Computed values

Task: estimate the r2SCAN meta-GGA result for Ca3Zn5Ru2O12 in R32, no. 155.
Answer: density 5.401 g/cm³, mean distance to the nearest neighbour 2.067 Å, lattice constant a 9.120 Å, lattice constant c 10.77 Å, mean distance from Ca to its 6 nearest neighbours 2.464 Å and mean distance from Zn to its 6 nearest neighbours 2.217 Å

Task: estimate the r2SCAN meta-GGA result for CaPtZn2 in R3m, no. 160.
Answer: lattice constant a 4.370 Å, lattice constant c 15.04 Å, density 7.328 g/cm³, mean distance to the nearest neighbour 2.649 Å and shortest distance between two atoms 2.523 Å

Q: What does DFT (PBEsol) give for Co3PtNi2 in I41/amd, no. 141?
A: The bulk modulus is 240 GPa.

Task: estimate the PBEsol+DMFT result for a neutral v_{Pt} center in TiCo4Pt in F-43m, no. 216 (24-atom supercell).
Answer: largest lasting moment of a d shell in the paramagnet 0.698 μB and largest instantaneous moment of a d shell 1.611 μB

Task: estimate the DFT-LDA result for the (100) surface of AlBN2 in P-4m2 (9.8 Å film).
Answer: computed smallest direct gap 2.263 eV

Q: What does DFT (PBEsol) give for a Mn_{Co} center (site 3 of 3) in Co5CuAl6 in Cmmm, no. 65 (x_Mn = 10%)?
A: The density of states within about 0.4 eV of the Fermi level is 0.564 states/eV per atom, the spin polarisation near the Fermi level is 2.98 % and the largest spin moment on one atom is 0.144 μB.

Q: What does r²SCAN+rVV10 give for I substituting for Te (site 3 of 3) in CdZn3SeTe3 in R3m (1 in 12)?
A: The substitution energy is 1.27 eV.

Task: estimate the MS0 result for an atomically thin sheet of MnGeCl4 in C2/m, no. 12 (1L).
Answer: electron affinity 3.46 eV

Task: estimate the DFT (PBEsol) result for a MgHfPt2Bi2(110) slab in I-42d, no. 122 (6.8 Å thick film).
Answer: surface energy 1.16 J/m²

Q: What does r²SCAN-L give for a NbRu3Ni2Al4(010) slab in Amm2, no. 38 (4.2 Å thick film)?
A: The work function is 4.70 eV.

Q: What does HISS+SOC give for BaCu2Se2 in P-3m1?
A: The computed smallest direct gap is 2.039 eV.
Experimentally, BaCu2Se2 (Pnma) has a band gap of 1.63 eV (diffuse reflectance).

Task: estimate the HSE06 hybrid DFT result for a V3PdCu(110) slab in I4mm, no. 107 (4.2 Å thick film).
Answer: work function 4.32 eV

Q: What does SevenNet-l3i5 (machine-learned potential) give for a Ga_{Al} center in ordered In0.5Al0.5As0.5Sb0.5 in R3m, no. 160 (1-in-7 replacement)?
A: The substitution energy is 0.13 eV.

Task: estimate the DFT (PBEsol) result for Ti2AgAu3Ga2 in P4mm, no. 99.
Answer: density of states within about 0.4 eV of the Fermi level 0.685 states/eV per atom, spin polarisation near the Fermi level 0.69 %, largest spin moment on one atom 0.624 μB and energy of mixing from TiAu2Ga and TiAg2Ga in the P4/mmm structure -7.999 meV/atom

Q: What does PET-MAD-S 1.6+D3(BJ) (machine-learned potential) give for ordered YInSe0.5S2.5 in Cm, no. 8?
A: The shear modulus (Hill average) is 18.34 GPa, the Young's modulus (Hill average) is 47.21 GPa, the highest zone-centre vibration of the computed cell is 378.8 cm⁻¹, the energy of mixing from YInSe3 and YInS3 in the P3m1 structure is 14.57 meV/atom and the Poisson's ratio (Hill average) is 0.287.

Task: estimate the DFT (PBEsol) result for BaAgP in P63/mmc, no. 194.
Answer: energy of formation -0.78 eV per atom

Task: estimate the TM result for an IrB2(100) slab in Pmmn, no. 59 (6.3 Å thick film).
Answer: surface energy 2.28 J/m²

Q: What does MEAM (force field) give for CrNi5 in P-62m, no. 189?
A: The shear modulus (Hill average) is 80.39 GPa, the Young's modulus (Hill average) is 210.8 GPa, the elastic constant C11 is 311.9 GPa, the elastic constant C12 is 149.2 GPa, the elastic constant C13 is 99.66 GPa and the elastic constant C33 is 350.3 GPa.

Task: estimate the mBEEF result for ordered Cs2S0.5Te0.25Se0.25 in C2/m, no. 12.
Answer: mean electron mass 0.37 electron masses

Task: estimate the DFT-LDA result for a (010) film of VRh5 (about 11 Å thick, with Ru for the outermost Rh).
Answer: density of states within about 0.2 eV of the Fermi level 1.086 states/eV per atom

Q: What does DFT-LDA give for a neutral H_{i} center in SrPtSb in P-6m2, no. 187 (24-atom supercell)?
A: The density of states within about 0.4 eV of the Fermi level is 0.495 states/eV per atom.

Task: estimate the r2SCAN meta-GGA result for a neutral Cu vacancy (site 1 of 2) in K2Cu3Se4O12 in P-1 (42-atom cell, from the pure elements).
Answer: defect formation energy 2.96 eV

Q: What does DFT (PBEsol) give for a Co_{Ga} center in L12 Fe3Ga (1-in-8 replacement)?
A: The substitution energy is 1.40 eV.

Q: What does rVV10 give for an atomically thin sheet of ordered In0.5Ga0.5Se0.75Te0.25 in Pm, no. 6 (3-layer stack) (remark: doubtful)?
A: The ionization potential is 5.57 eV.

Task: estimate the HSE06 hybrid DFT result for a neutral v_{Ti} center in Ti2Pt9In in P4/mmm, no. 123 (24-atom supercell).
Answer: density of states within about 0.4 eV of the Fermi level 0.515 states/eV per atom

Q: What does r2SCAN meta-GGA give for Mg substituting for Ti (6-fold site) in Ti3AlC2 in P63/mmc (1 in 24)?
A: The lattice constant a is 3.075 Å, the lattice constant c is 18.70 Å, the mean distance from the doped site to its 6 nearest neighbours is 2.265 Å and the change in volume per atom is 0.730 %.

Task: estimate the r²SCAN+rVV10 result for Sn2InSbTe5 in P21, no. 4.
Answer: energy of formation -0.25 eV per atom

Q: What does r2SCAN meta-GGA give for a (10-11)-cut slab of Ti2Ta (~9 Å thick, outermost Ti replaced by Hf)?
A: The density of states within about 0.2 eV of the Fermi level is 1.331 states/eV per atom.

Task: estimate the DFT (PBEsol) result for a Na3NbSe4(001) slab in I-43m, no. 217 (14.7 Å thick film).
Answer: ionization potential 5.70 eV

Task: estimate the HSE06 hybrid DFT result for a NiCu2Si(100) slab in I-4m2, no. 119 (7.2 Å thick film).
Answer: computed band gap 0.00 eV

Task: estimate the MS0 result for a Ge_{P} center (8-fold site) in Sr3Cd2P4 in C2/m, no. 12 (1-in-16 replacement) (remark: doubtful: the moment doesn't fit the electron count, so bands are partly filled on this k-mesh).
Answer: net spin moment of the cell 0.559 μB and largest spin moment on one atom 0.134 μB

Task: estimate the PBEsol+SOC result for a VPd2Ag(110) slab in P4/mmm, no. 123 (3.9 Å thick film).
Answer: net moment 0.52 μB per atom